Simulation summary

Ru2PdNi2Si10 in R3m
functional: r2SCAN meta-GGA
mean atomic volume: 14.3 A^3/atom

C1 O2 in P3221, 4 GPa
functional: GGA-PBEsol
mean atomic volume: 7.0 A^3/atom
lab value: C1 O2 (Pa-3) at ambient pressure: volume 14.82 Å³/atom (150 K, diffraction)

Fe2P-type Pd2Ge, biaxially strained by +1.5% in the (0001) plane
functional: GGA-PBE
mean atomic volume: 15.6 A^3/atom

N1 V1 in P63/mmc
functional: GGA-PBE
mean atomic volume: 8.7 A^3/atom
lab value: N1 V1 (Fm-3m): volume 8.77 Å³/atom (diffraction)

PbBr2 in Cmce, +1% biaxial strain in the (001) plane
functional: r²SCAN+rVV10
mean atomic volume: 36.4 A^3/atom
lab value: unstrained PbBr2 (Pnma): volume 30.34 Å³/atom (diffraction)

LaMnSi2 in Cmcm, -1% biaxial strain in the (100) plane
functional: GGA-PBEsol
mean atomic volume: 17.8 A^3/atom
lab value: unstrained LaMnSi2 (Cmcm): volume 18.86 Å³/atom (293 K, diffraction)

Mo1 Se4 W1 in Pmma, biaxially strained by +0.5% in the (001) plane
functional: r²SCAN+D3(BJ)
mean atomic volume: 20.7 A^3/atom

Pd2 Se3 Te1 in P21
functional: GGA-PBEsol
mean atomic volume: 20.5 A^3/atom